Calculated properties

cubic magnesium oxide (MgO) [Fm3̄m] | PBE | mean high-frequency relative permittivity 3.164 | orientationally averaged refractive index in the long-wavelength limit 1.779 | linear birefringence (e-ray index minus o-ray index) 0.000; vs expt.: electronic permittivity 2.95 (table mostly at 300 K), refractive index 1.7 (at 2200 nm, 298 K)
WSe3 [P4/ncc], -0.5% biaxial strain in the (001) plane | PET-MAD-S 1.6+D3(BJ) (machine-learned potential) (remark: doubtful: it relaxed to a cell whose proportions differ from the given one's by over 8%) | cell volume per atom 27.2 Å³ per atom
tetragonal MgRuSn₄ [I4/mcm] | r2SCAN | cell volume per atom 21.7 Å³ per atom; vs expt.: volume 21.21 Å³/atom (diffraction)
tetragonal Sr₂HfTiO₆ [I4/m], (001) in-plane biaxial strain of +3.6%, no out-of-plane cell relaxation | PBE | effective mass of electrons 0.79 m_e
trigonal Re₂S₃Se [P3m1] | LDA | heat of formation -0.50 eV atom⁻¹
tetragonal Cs₂BaV₄O₁₂ [P4/mmm] | SevenNet-0 (machine-learned potential) (remark: without LO-TO splitting) | highest Γ-point phonon frequency 956 cm^-1
hexagonal B₂NAs [P6̄m2] | GFN1-xTB (tight binding) (remark: doubtful: it relaxed to a cell whose proportions differ from the given one's by over 8%) | frequency of the lowest Γ-point optical mode (negative values denote imaginary frequencies) -427.7 cm^-1
tetragonal MoCSi [I4mm] | PBE | density of states N(E) averaged over approximately E_F ± 0.2 eV 0.506 states/eV per atom | average band velocity magnitude at E_F 4.338 10⁵ m/s
orthorhombic W₃MoS₈ [Imm2], (010) in-plane biaxial strain of +2%, no out-of-plane cell relaxation | PET-OMat-S+D3(BJ) (machine-learned potential) | elastic strain energy 11.92 meV per atom | average in-plane stress (tensile positive) 5.199 GPa
monoclinic ScCu₂AlO₄ [C2/m] | PBE (remark: doubtful) | m_h* (harmonic average over directions) 1.083 m_e
GeSiN2O [P21], +1.5% biaxial strain in the (100) plane | PET-OMat-S (machine-learned potential) | elastic strain energy 4.191 meV per atom | average in-plane stress (tensile positive) 3.359 GPa
tetragonal HfSnGe₂O₈ [I4̄m2] | LDA | computed VBM–CBM gap 1.78 eV
Ba3CaAs2O [P4/mmm] | MACE-MPA-0 (machine-learned potential) | G_Hill 10.94 GPa | VRH-averaged elastic modulus E 29.01 GPa | elastic tensor component C11 40.91 GPa | elastic tensor component C12 16.32 GPa | elastic tensor component C13 13.93 GPa | elastic tensor component C33 93.69 GPa
fcc cobalt | MACE-MPA-0 (machine-learned potential) | cell volume per atom 10.9 Å³ per atom; vs expt.: volume 11.17 Å³/atom (diffraction)
PbSb2Te4 [R-3m], +4.5% biaxial strain in the (0001) plane, other dimensions held | LAK | computed direct band gap 0.590 eV
monoclinic KAg₃Se₂ [C2/m], biaxially strained by +3% in the (010) plane | PET-OMAD-S (machine-learned potential) | elastic strain energy 6.695 meV per atom | average in-plane stress (tensile positive) 1.469 GPa